DFT results

Task: estimate the hybrid DFT (HSE06) result for the P vacancy (VP) in InP.
Answer: transition level ε(3+/+) measured from the VBM 0.29 eV, transition level ε(3+/+) measured down from the CBM 1.06 eV, transition level ε(+/-) measured from the VBM 1.08 eV and transition level ε(+/-) measured down from the CBM 0.27 eV

Task: estimate the DFT (r2SCAN) result for a Rh5Sc3B2(110) slab (P4/mbm) (terminated by half a layer of Sc, with ScRh2 beneath).
Answer: change in distance of the outermost Sc atoms from the slab midplane on relaxation -0.06 Å

Task: estimate the DFT (r2SCAN) result for ZnFe7 (I4/mmm).
Answer: local magnetic moment on Zn -0.09 μ_B

Q: What does r2SCAN with HSE06 band edges give for Pb on Si's site in alpha-quartz SiO2 (P3221)?
A: The PL band width W(300 K) for hole capture by the -1 state is 0.78 eV.

Q: What does r2SCAN with HSE06 band edges give for F incorporated on the S sublattice (FS) in ZnCu2GeSe2S2 (Pmn21) (2a position (0, 0.34, 0.11), optimal growth conditions for forming this defect)?
A: The formation energy (EF = Eg/2) is 1.62 eV.

Q: What does r2SCAN+rVV10 give for an AgCs2Cl3(012) slab (Pnma) (Cs-terminated, with AgCl2, Cs and Cl beneath, from the bulk band edges)?
A: The IP is 5.50 eV.

Q: What does hybrid DFT (HSE06) give for a chalcopyrite MgGeAs2(110) slab (As-terminated, with MgGe beneath, from the bulk band edges)?
A: The IP is 5.38 eV.

Task: estimate the r2SCAN+rVV10 with HSE06 band edges result for a S self-interstitial (S_i) in GaBi3S6 (Cmc21) (Δμ at the growth limit of lowest defect ΔHf) (remark: further charges may be stable).
Answer: formation energy (charge -2, Fermi level at VBM) 4.02 eV

Task: estimate the hybrid DFT (HSE06) result for a Li interstitial defect next to Mg incorporated on the Hf sublattice (Li_i–Mg_Hf) in monoclinic HfO2 (P21/c) (remark: the host may rearrange around Mg_Hf–Li_i(+1)).
Answer: transition level ε(+/-) measured from the VBM 0.99 eV and transition level ε(+/-) measured down from the CBM 4.70 eV

Task: estimate the r2SCAN+rVV10 result for a Ca3As4(130) slab (Fdd2) (terminated by Ca (out of 3 Ca), with half a layer of As and 2 As beneath).
Answer: work function 3.46 eV

Task: estimate the r2SCAN+rVV10 with HSE06 band edges result for a Se antisite on the Cd site (SeCd) in ordered Cd0.5Zn0.5Se (R3m) (Δμ at the growth limit of lowest defect ΔHf) (remark: further charges may be stable).
Answer: formation energy (charge +2, Fermi level at VBM) 0.82 eV, formation energy (charge +1, Fermi level at VBM) 1.02 eV, formation energy (charge 0, Fermi level at VBM) 1.51 eV, formation energy (charge -1, Fermi level at VBM) 3.02 eV and formation energy (charge -2, Fermi level at VBM) 4.45 eV

Task: estimate the DFT (r2SCAN) result for a disordered solid solution of Fe1−xPtx (x = 0.254) (Fm-3m) (remark: The cell didn't keep the structure that is given, since it was strained by 25%, so its values are those of a distorted form).
Answer: mean atomic volume 13.0 Å³ per atom

Q: What does RPA+ on HSE06's orbitals give for migration of the Cr interstitial in Ge (+1 charge state, unpaired electrons: 5) (remark: The program warned of gap_may_close)?
A: The activation energy for 3D migration is 0.42 eV.

Q: What does DFT (r2SCAN) give for a Zr4PSe5(201) slab (C2/m) (Se-terminated, with Se, Zr and Zr beneath)?
A: The work function is 5.16 eV.

Task: estimate the DFT (r2SCAN) result for a random alloy of Ba0.9Ca0.1MoO4 (I41/a).
Answer: mean atomic volume 16.4 Å³ per atom

Task: estimate the r2SCAN with HSE06 band edges result for Al on Si's site in Ag2BeSiS4 (I-4) (in the growth that favours it most).
Answer: formation energy (EF = Eg/2) -0.15 eV

Q: What does r2SCAN+rVV10 give for a Ta2K3S11(100) slab (C2/c) (K-terminated, with S and S beneath, from the bulk band edges)?
A: The conduction band minimum below the vacuum level is 2.80 eV.

Task: estimate the hybrid DFT (HSE06) result for Si incorporated on the Zr sublattice next to Ca incorporated on the Zr sublattice (SiZr–CaZr) in monoclinic ZrO2 (P21/c) (remark: the host may rearrange around Ca_Zr–Si_Zr(0); the host may rearrange around Ca_Zr(0)).
Answer: E_bind (Fermi level at the host's own trapped hole's level, energy cost of separating the pair) 0.61 eV and E_bind (neutral defects, energy cost of separating the pair) 1.19 eV

Task: estimate the DFT (r2SCAN) result for a H interstitial defect next to W incorporated on the Hf sublattice (H_i–W_Hf) in ordered Hf0.5Zr0.5O2 (Pc) (ordered arrangement of the alloy atoms) (remark: some electrons of W_Hf–H_i(-3) may be the host's own; some electrons of W_Hf–H_i(-5) may be the host's own; W_Hf–H_i(-5) may not be converged; the host may rearrange around W_Hf–H_i(-5)).
Answer: transition level ε(3-/5-) measured from the VBM 4.46 eV

Q: What does hybrid DFT (HSE06) give for an ordered In0.5Al0.5P(001) slab (I-42d) (terminated by half a layer of InAl, with 2 P beneath, from the bulk band edges)?
A: The conduction band minimum below the vacuum level is 3.01 eV.

Task: estimate the r2SCAN+rVV10 result for a Se2O5(100) slab (P21/c) (terminated by 2 O, with 3 O beneath, from the bulk band edges).
Answer: conduction band minimum below the vacuum level 4.85 eV

Task: estimate the DFT (r2SCAN) result for a Sn6Mn6Hf(0001) slab (P6/mmm) (terminated by half a layer of Sn, with Sn beneath).
Answer: μ_loc (topmost Mn atoms) 3.85 μ_B

Task: estimate the r2SCAN+rVV10 result for ZrNI (R-3m).
Answer: exfoliation energy 18.2 meV/Å², E_exf per atom 37 meV atom⁻¹ and ionization potential (IP) of the isolated layer 5.44 eV

Task: estimate the DFT (r2SCAN) result for a V3B2(201) slab (P4/mbm) (B-terminated, with V beneath).
Answer: mean tensile surface stress (τ11 + τ22)/2 3.4 N/m

Q: What does DD-RSH-CAM give for Si on Ga's site in MgGa2SnAs4 (I-42m)?
A: The transition level ε(+/0) measured from the VBM is 1.32 eV and the donor ionization energy (+/0) is 0.00 eV.

Task: estimate the DFT (r2SCAN) result for h-RuZrP (P-62m).
Answer: ΔHf -1.20 eV per atom

Measurements on TaInSr2O6 (C2/m) find a volume of 13.61 Å³/atom (diffraction).
Q: What does DFT (r2SCAN) give for TaInSr2O6 (C2/m)?
A: The mean atomic volume is 13.4 Å³ per atom.

Task: estimate the hybrid DFT (HSE06) result for substitutional S next to substitutional Pt (SSi–PtSi) in Si.
Answer: transition level ε(2+/+) measured from the VBM 0.28 eV, transition level ε(2+/+) measured down from the CBM 0.86 eV, transition level ε(+/0) measured from the VBM 0.69 eV, donor ionization energy (+/0) 0.46 eV, transition level ε(0/2-) measured from the VBM 1.03 eV and transition level ε(0/2-) measured down from the CBM 0.12 eV

Q: What does r2SCAN with HSE06 band edges give for Al vacancy in Sr5CaAl2O8F2 (Fmm2) (in the growth that favours it most)?
A: The formation energy (EF = Eg/2) is 0.97 eV.

Q: What does r2SCAN with HSE06 band edges give for the Hg vacancy (VHg) in HgAg2SiS4 (I-42m)?
A: The ZPL energy for electron capture by the 0 charge state is 1.03 eV, the lattice relaxation energy for electron capture by the 0 charge state is 1.98 eV, the mean phonon energy ħω for electron capture at q = 0 is 12 meV, the lower limit on the Huang–Rhys factor for electron capture by a center of charge 0 is 164.2 and the classical barrier for nonradiative electron capture in the 0 charge state is 0.11 eV.

Q: What does DFT (r2SCAN) give for the (001) surface of CrRh2Te4 (C2/m) (ending in Te over Rh)?
A: The μ_loc (topmost Cr atoms) is 3.53 μ_B.

Task: estimate the DFT (r2SCAN) result for Si incorporated on the Zn sublattice next to Si incorporated on the Zn sublattice (SiZn–SiZn) in ZnO (remark: Si_Zn–Si_Zn(+4) may not be converged).
Answer: E_bind (Si_Zn[2+] + Si_Zn[2+] -> (Si_Zn–Si_Zn)[4+], energy cost of separating the pair) -2.15 eV